Calculated properties

AuAlS2 in I-42d was studied in DSH, where its theoretical bandgap energy equals 2.3 eV.
intermetallic Nb4Co in Fmmm, No. 69 was studied in PBEsol, where its theoretical bandgap energy equals 0.0 eV.
MgCuP in P63mc was studied in PBE0, where its theoretical bandgap energy equals 1.7 eV.
Within optB88-vdW, ZrHfCN in P4/mmm, No. 123 is found to have a theoretical bandgap energy of 0.0 eV.
Measurements on unstrained TiSrO3 (I4/mcm) find a band gap of 3.2 eV (single crystal, 4.2 K, spectroscopic ellipsometry). Within optB88-vdW, antiferrodistortive TiSrO3 (+2% uniaxial deformation along [100]) is found to have a theoretical bandgap energy of 1.8 eV.
Within ωB97X, Al3BP3As in Pmm2 (+1% biaxial strain in the (001) plane) is found to have a theoretical bandgap energy of 6.0 eV.
Within r2SCAN, Mg2LaZn2 in I4/mmm is found to have a theoretical bandgap energy of 0.0 eV.
As measured, unstrained Pd (Fm-3m) has a band gap of 0 eV (a metal, no gap). Within HSE06, Pd (-1.6% uniaxial deformation along [111]) is found to have a theoretical bandgap energy of 0.0 eV.
PbSn2GeSe2Te2 in Pm, No. 6 was studied in SCAN, where its theoretical bandgap energy equals 0.3 eV.
Within HSE03+SOC, ZnPb4S3Se2 in R3m, No. 160 is found to have a theoretical bandgap energy of 0.8 eV.
In the lab, LaLuO3 (perovskite, Pnma) shows an optical gap of 5.6 eV. lanthanum lutetium oxide (LaLuO3) in P-6m2, No. 187 was studied in LDA, where its theoretical bandgap energy equals 1.7 eV.
Within GW (G0W0@HSE06), rubidium lithium cadmium sulfide (RbLiCdS2) in I-4m2, No. 119 is found to have a theoretical bandgap energy of 3.7 eV.
TiSi2C3 in P3m1 (+1% biaxial strain in the (10-10) plane, other dimensions held) was studied in HSE06, where its theoretical bandgap energy equals 1.8 eV.
Within PBEsol, Li2HF in C2/m is found to have a theoretical bandgap energy of 4.8 eV.
Within HSE06, cadmium mercury zinc telluride (Cd2HgZnTe4) in Pm, No. 6 is found to have a theoretical bandgap energy of 1.2 eV.
Within evGW0@r2SCAN, AlGa2SbAs2 in Cm, No. 8 is found to have a theoretical bandgap energy of 1.7 eV.
Measurements on LaO (NaCl type, Fm-3m) find a band gap of 0 eV (metallic, no gap). Within optPBE-vdW, lanthanum oxide (LaO) in Fddd, No. 70 is found to have a theoretical bandgap energy of 0.0 eV.
lithium silver iodide (Li3AgI4) in I-42m, No. 121 was studied in DD-r2SCANH, where its theoretical bandgap energy equals 5.6 eV.
Within HSE06, aluminum gallium oxide (Al3GaO4) in P1, No. 1 is found to have a theoretical bandgap energy of 3.4 eV.
SnGe7Si4 in P1, No. 1 (biaxially strained by +0.8% in the (001) plane) was studied in HISS+SOC, where its theoretical bandgap energy equals 1.0 eV.
Within HSE06, intermetallic NbPd2 in Immm, No. 71 is found to have a theoretical bandgap energy of 0.0 eV.
Within r2SCAN, yttrium palladium mercury germanide (YPdHgGe2) in I-4m2, No. 119 (in the unit cell of YPdZnGe2) is found to have a theoretical bandgap energy of 0.0 eV.
calcium niobium vanadium oxide (CaNbVO6) in Cm, No. 8 was studied in HSE06, where its theoretical bandgap energy equals 4.2 eV.
magnesium iridium zinc silicide (Mg3Ir2ZnSi2) in P3m1, No. 156 was studied in r2SCAN, where its theoretical bandgap energy equals 0.0 eV.